First-principles data

Ba3Nb2O8 [R-3, rhombohedral]; HSE06; theoretical lowest direct bandgap: 6.29 eV
GdV2B6 [P6/mmm, hexagonal]; PBE; ρ_calc: 6.56 g/cm³; decomposition energy (negative if stable): 45 meV per atom; cohesive energy: 6.44 eV per atom; Fermi-level density of states: 0.30 per eV per atom
CeVO4 [I41/amd]; r2SCAN+U; mean atomic volume: 14.8 Å3/atom; vs experiment: volume = 14.62 Å³/atom (diffraction)
TaVMn [Amm2, orthorhombic]; r2SCAN; mean atomic volume: 14.4 Å3/atom
Mg3RuP2 [Pn-3m, cubic]; PBE; mean atomic volume: 17.4 Å3/atom
Ba2OSe [P4/nmm, tetragonal]; r2SCAN; ρ_calc: 5.18 g/cm³; decomposition energy (negative if stable): 27 meV per atom; cohesive energy: 4.91 eV per atom
ThFeP2 [Cccm, orthorhombic]; r2SCAN; formation energy: -0.93 eV per atom
Li2RhAs [P4/nmm, tetragonal]; r2SCAN (remark: the magnetic order is undecided); magnetization M: 0.00 μ_B/atom
VRh2Zn [I4/mmm, tetragonal]; r2SCAN; ρ_calc: 10.01 g/cm³; cohesive energy: 4.74 eV per atom; Fermi-level density of states: 0.439 per eV per atom
BaMoO3 [P4/mmm, tetragonal]; r2SCAN+U; mean atomic volume: 13.6 Å3/atom
SrRhPd4As3 [Cmcm, orthorhombic]; r2SCAN; formation energy: -0.65 eV per atom
BiHgS2Cl [Pnma, orthorhombic]; r2SCAN+D3; theoretical band gap Eg: 1.18 eV
rubidium manganese bromide (RbMnBr3) [P63/mmc, hexagonal]; r2SCAN+U+rVV10; max. atomic moment: 4.53 μB; magnetic polarization J: 0.00 T; energy change from FM to the most stable non-FM ordering: -27 meV per magnetic atom; vs experiment: ordered moment = 3.6 μB (CsNiCl3 type, for Mn, extrapolated to 0 K, neutron diffraction)
Li2MgCdP2 [P-4m2, tetragonal]; HSE06; theoretical band gap Eg: 2.06 eV
CoVSiO5 [Cc], element: V; PBEsol+U+V (U and V by linear response); PBEsol+U+V band gap: 3.23 eV
LiLuGe2O6 [P312, trigonal]; HSE06; theoretical band gap Eg: 6.20 eV